formula	space group	case	experimental value	method	remark	result
HfZrPt6B	P4mm	-	-	r2SCAN meta-GGA	-	near-Fermi-level density of states (DOS, window half-width ≈ 0.2 eV) 0.285 states/eV per atom
Ti<sub>2</sub>YScO<sub>6</sub>	R32	external pressure of 4.5 GPa	-	DFT (PBEsol)	-	near-Fermi-level density of states (DOS, window half-width ≈ 0.2 eV) 0.424 states/eV per atom; near-E<sub>F</sub> spin polarization 62.89 %; largest atomic spin magnetic moment 0.678 μ_B
TaSiC<sub>2</sub>	P3m1	applied [11-20]–[1-100] shear of +0.75%	-	DFT (PBE)	-	near-Fermi-level density of states (DOS, window half-width ≈ 0.2 eV) 0.486 states/eV per atom; average Fermi velocity 3.314 10⁵ m/s
molybdenum ditelluride	-	atomically thin sheet, biaxial strain ε<sub>∥</sub> = +1.5%	-	DFT-LDA	doubtful	near-Fermi-level density of states (DOS, window half-width ≈ 0.2 eV) 0.215 states/eV per atom
NbSn2Se6	C2/m	on the lattice of NbPt2Se6	-	r2SCAN+rVV10	-	near-Fermi-level density of states (DOS, window half-width ≈ 0.2 eV) 0.266 states/eV per atom
CdAgSb	F-43m	-	-	DFT-LDA	-	near-Fermi-level density of states (DOS, window half-width ≈ 0.2 eV) 0.305 states/eV per atom; average Fermi velocity 9.446 10⁵ m/s
SiC	P-6m2	-	-	SCAN	-	near-Fermi-level density of states (DOS, window half-width ≈ 0.2 eV) 0.264 states/eV per atom; average Fermi velocity 11.48 10⁵ m/s; total energy per atom referenced to the zinc-blende (B3) structure 1438 meV/atom
Al<sub>2</sub>NiPt	Pmn2<sub>1</sub>	-2% equibiaxial strain in (100)	-	DFT (PBE)	-	near-Fermi-level density of states (DOS, window half-width ≈ 0.2 eV) 0.338 states/eV per atom; energy difference ΔE with respect to the unstrained lattice 7.159 meV/atom; mean in-plane stress σ<sub>∥</sub> (positive = tensile) -4.395 GPa
CuBiSe2	R-3m	-	-	DFT (PBEsol)	-	near-Fermi-level density of states (DOS, window half-width ≈ 0.2 eV) 0.161 states/eV per atom; average Fermi velocity 4.798 10⁵ m/s
Sn<sub>2</sub>AuAgNi<sub>4</sub>	P4/mmm	+1.5% equibiaxial strain in (001)	-	DFT (PBE)	-	near-Fermi-level density of states (DOS, window half-width ≈ 0.2 eV) 0.576 states/eV per atom; energy difference ΔE with respect to the unstrained lattice 0.697 meV/atom; mean in-plane stress σ<sub>∥</sub> (positive = tensile) 0.662 GPa
NaCl-type thulium nitride	-	applied [001]–[110] shear of +3.6%	-	DFT (PBE)	-	near-Fermi-level density of states (DOS, window half-width ≈ 0.2 eV) 3.514 states/eV per atom; average Fermi velocity 0.723 10⁵ m/s; near-E<sub>F</sub> spin polarization -92.88 %; largest atomic spin magnetic moment 1.713 μ_B; energy difference ΔE with respect to the unstrained lattice 6.404 meV/atom; shear component of the stress tensor 4.020 GPa
Sn<sub>2</sub>InAu	P-6m2	-	-	r2SCAN meta-GGA	doubtful	near-Fermi-level density of states (DOS, window half-width ≈ 0.2 eV) 0.401 states/eV per atom
HfVCSi	R3m	at 10 GPa	-	LAK	-	near-Fermi-level density of states (DOS, window half-width ≈ 0.2 eV) 0.450 states/eV per atom; average Fermi velocity 4.019 10⁵ m/s; near-E<sub>F</sub> spin polarization 7.34 %; largest atomic spin magnetic moment 0.674 μ_B
Cu<sub>3</sub>TaTi<sub>2</sub>	P3m1	external pressure of 15 GPa	-	AM05	-	near-Fermi-level density of states (DOS, window half-width ≈ 0.2 eV) 0.934 states/eV per atom
WC-type hafnium monosulfide	-	-	-	DFT (PBEsol)	doubtful	near-Fermi-level density of states (DOS, window half-width ≈ 0.2 eV) 0.069 states/eV per atom
Na<sub>6</sub>GeTe	P-6m2	-	-	optB88-vdW	-	near-Fermi-level density of states (DOS, window half-width ≈ 0.2 eV) 0.246 states/eV per atom
WMnBaSiO<sub>6</sub>	F-43m	-	-	DFT (PBE)	-	near-Fermi-level density of states (DOS, window half-width ≈ 0.2 eV) 0.423 states/eV per atom; near-E<sub>F</sub> spin polarization 5.77 %; largest atomic spin magnetic moment 3.873 μ_B
alpha-tin	Fd-3m	-	-	PBEsol+SOC	-	near-Fermi-level density of states (DOS, window half-width ≈ 0.2 eV) 0.081 states/eV per atom
SnSb	P4/mmm	+1.5% uniaxial strain along [110]	-	PBE+D3(BJ)	-	near-Fermi-level density of states (DOS, window half-width ≈ 0.2 eV) 0.534 states/eV per atom; energy difference ΔE with respect to the unstrained lattice 0.183 meV/atom; σ<sub>uniaxial</sub> (tensile > 0) 0.169 GPa
strontium iron tungstate	Fm-3m	-	Sr2FeWO6 (P21/c): ordered moment = 3.86 μB (for Fe, 10 K, neutron powder diffraction)	r2SCAN meta-GGA	-	near-Fermi-level density of states (DOS, window half-width ≈ 0.2 eV) 0.181 states/eV per atom; near-E<sub>F</sub> spin polarization -100 %; largest atomic spin magnetic moment 3.839 μ_B
potassium copper trichloride	Pm-3m	-	-	WC	-	near-Fermi-level density of states (DOS, window half-width ≈ 0.2 eV) 0.318 states/eV per atom
NbSn2O6	P-3m1	-	-	DFT (PBE)	-	near-Fermi-level density of states (DOS, window half-width ≈ 0.2 eV) 0.332 states/eV per atom
TiSSe	P3m1	-	-	RPBE	-	near-Fermi-level density of states (DOS, window half-width ≈ 0.2 eV) 0.237 states/eV per atom; average Fermi velocity 3.629 10⁵ m/s
MoZrS<sub>4</sub>	P-6m2	+3% equibiaxial strain in (0001)	-	AM05	doubtful	near-Fermi-level density of states (DOS, window half-width ≈ 0.2 eV) 0.198 states/eV per atom